First-principles data

crystal; symmetry; method; result; experimental value
Zn2SiO4-V; Imma; r2SCAN; bulk modulus B_0 189 GPa; -
(112)-oriented AlGeSi4Ti3 surface; #141; r2SCAN; specific surface energy 1.7 J/m²; -
As5Cd6I5Si2; #5; r2SCAN+rVV10; "shear modulus G 16 GPa; Young's modulus E 42 GPa"; -
CdFHO; #62; r2SCAN+rVV10, without spin-orbit coupling, over all directions; electron band mass 0.40 mₑ; -
Gd2O5Ti; #14; HSE06; heat of formation -3.5 eV per atom; -
(001)-oriented CaPtY surface; #62; r2SCAN; specific surface energy 0.8 J/m²; -
CSi; #61; r2SCAN; computed smallest direct band-gap energy E_g,dir 2.91 eV; CSi (3C, F-43m): smallest direct gap 6.0 eV (298 K)
(10-12)-oriented O2SeTh2 surface; #164; r2SCAN; electron work function 2.7 eV; -
(100)-oriented O7Sr3Ti2 surface; #25; r2SCAN+U; valence band maximum below the vacuum level 3.5 eV; -
LaO4V; #60; r2SCAN; bulk modulus B_0 113 GPa; LaO4V (P21/c): bulk modulus 106 GPa (equation of state)
Al2CoY; #63; r2SCAN; atomic volume 18 Å³/atom; -
Li5V4O12F; P21/c; HSE06; computed smallest direct band-gap energy E_g,dir 4.07 eV; -